Computed values

crystal	symmetry	functional	result	experiment
Bi₂S₄Sr	R-3m	r2SCAN, of the electrons alone, at long wavelengths	birefringence Δn 0.580; n 2.894	-
BeBr₅LiPd	Pm	r2SCAN+rVV10	lowest optical phonon frequency 19 cm⁻¹; highest optical phonon frequency for q → 0 including the nonanalytic term 557 cm⁻¹; total hyperbolic bandwidth 181 cm⁻¹; lowest polar phonon frequency 100 cm⁻¹	-
LaLi₂Sb	Fm-3m	r2SCAN	magnetic moment per atom 0.0 μB per atom	-
LiPt3Sn2	P6/mmm	PBEsol	electrical resistivity due to phonon scattering at 300 K along the least resistive direction 3.62 μΩ·cm; resistivity anisotropy ρ_max/ρ_min 7.26; phonon-limited electrical resistivity at 77 K from the Ziman formula 1.72 μΩ·cm; relative temperature coefficient of the electron-phonon resistivity, d(ln ρ)/dT, at 300 K 0.35 % per K; Drude transport lifetime τ_tr at T = 300 K 18.5 fs; PBEsol plasma energy 5.58 eV	-
Hf3ZnC2	P-3m1	PBEsol	resistivity of a square wire of width 8 nm at 300 K 36.3 μΩ·cm	-
LuMgPd2	P63/mmc	r2SCAN	average 700–1350 nm optical absorption per particle volume for a small spherical nanoparticle in water 4.4 μm² per μm³; average 400–700 nm optical absorption per particle volume for a small spherical nanoparticle in water 29.3 μm² per μm³	-
Cs₃CuS₄Ti	P2/c	r2SCAN	magnetic moment per atom 0.0 μB per atom	-
spinel Ga₂MgO₄	Fd-3m	a calculation of effective masses (r2SCAN on HSE06's structure, without spin-orbit coupling)	minimum eigenvalue of the hole effective-mass tensor 3.05 mₑ; highest hole effective mass in any crystal direction 3.05 mₑ; splitting between the top two valence bands at the VBM 0.00 eV; smallest vertical gap to the next band up among states near the conduction band edge 2.80 eV; minimum VB1–VB2 splitting over states near the VBM 0.00 eV	-
CuKSr₂	P-3m1	PBEsol	resistivity of a square wire of width 8 nm at 300 K 31.1 μΩ·cm	-
As₄O₁₄SiTi	C2	HSE06	computed band gap 5.0 eV	-
La₃NRu	Pnma	r2SCAN	mass density 7.41 g/cm^3; decomposition energy (negative if stable) 11 meV/atom; cohesive energy per atom 5.36 eV atom⁻¹; density of states at the Fermi level 0.54 per eV per atom	-
BaIO₆Y	P312	r2SCAN, of the electrons alone, at long wavelengths	n 1.773; birefringence Δn 0.122	-
AsF₆K	R-3	r2SCAN+rVV10	E_form -2.6 eV atom⁻¹	-
BaO₆PbSn₂	Imm2	a calculation of effective masses (r2SCAN on HSE06's structure, without spin-orbit coupling)	minimum eigenvalue of the hole effective-mass tensor 1.67 mₑ; highest hole effective mass in any crystal direction 4.62 mₑ; splitting between the top two valence bands at the VBM 0.44 eV; minimum vertical separation between the two lowest conduction bands near the CBM (r2SCAN) 4.45 eV; minimum VB1–VB2 splitting over states near the VBM 0.02 eV	-
C15 Ir₂Sc	-	r2SCAN	mass density 14.32 g/cm^3; decomposition energy (negative if stable) 37 meV/atom; cohesive energy per atom 6.90 eV atom⁻¹; density of states at the Fermi level 0.61 per eV per atom	-
N₃Na	Cm	r2SCAN	bulk modulus 25 GPa; shear modulus of elasticity 10 GPa; Young's modulus E 25 GPa	N3Na (C2/m): bulk modulus 17.56 GPa (equation of state)